Formula, Symmetry, System, Theory, Remark, Result, experiment
Li2TiWO6, R3, at 6 GPa, PBEsol, -, lattice parameter a 5.003 angstrom; cell length c 13.64 angstrom; crystallographic density Dx 5.755 g/cm³; mean nearest-neighbor separation 1.876 angstrom; smallest first-neighbour distance of lithium 2.023 angstrom; first-shell Li bond distance (max.) 2.164 angstrom, -
cubic MnZn3, "Pm-3m, no. 221", -, r²SCAN, not the ground state; doubtful, min. optical phonon freq. at Γ (imag. as negative) 144.7 1/cm, -
trigonal PbSiCSn, "P3m1, no. 156", -, PET-OMat-S (machine-learned potential), -, atomic volume 22.5 Å³ per atom, -
cubic Fe7Co, "Im-3m, no. 229", -2% uniaxial strain along [110], MACE-MPA-0 (machine-learned potential), -, ΔE vs. the undeformed cell 4.013 meV atom⁻¹; uniaxial stress (tension positive) -5.330 GPa, -
α-ThSi2, -, -, LDA (VWN), -, "near-Fermi-level density of states (DOS, window half-width ≈ 0.2 eV) 0.723 states/eV per atom", -
tetragonal MnRuCo2Pt2Ni2, "P4/mmm, no. 123", -, PBE, -, crystallographic density Dx 12.60 g/cm³; mean nearest-neighbor separation 2.543 angstrom; lattice parameter a 3.780 angstrom; cell length c 14.42 angstrom; ⟨d⟩ from the Ru site to its 12 NNs 2.632 angstrom, -
orthorhombic Co2PtSi6, "Immm, no. 71", -, MACE-MPA-0 (machine-learned potential), -, K0 162 GPa, -
argutite (GeO2), -, -, LDA, -, atomic volume 9.2 Å³ per atom, volume 9.22 Å³/atom (diffraction)
cubic Ir3Ga, "Pm-3m, no. 221", -, r²SCAN, -, crystallographic density Dx 18.76 g/cm³; mean nearest-neighbor separation 2.725 angstrom; lattice parameter a 3.853 angstrom; ⟨d⟩ from the Ga site to its 12 NNs 2.725 angstrom, -
Ge5SiN8, F-43m, +1.5% uniaxial strain along [001], LDA, doubtful, mh* (harmonic average over directions) 0.712 mₑ, -
orthorhombic CoPtPdNi, "Pmmm, no. 47", -, optB86b-vdW, -, net magnetic moment μ 0.82 Bohr magnetons per atom, -
monoclinic SnSSe, "Cm, no. 8", +2% uniaxial strain along [010], HSE06@PBE, -, calculated bandgap 1.26 eV, "SnSSe (alloy, P-3m1): band gap 1.59 eV (nanostructure, diffuse reflectance)"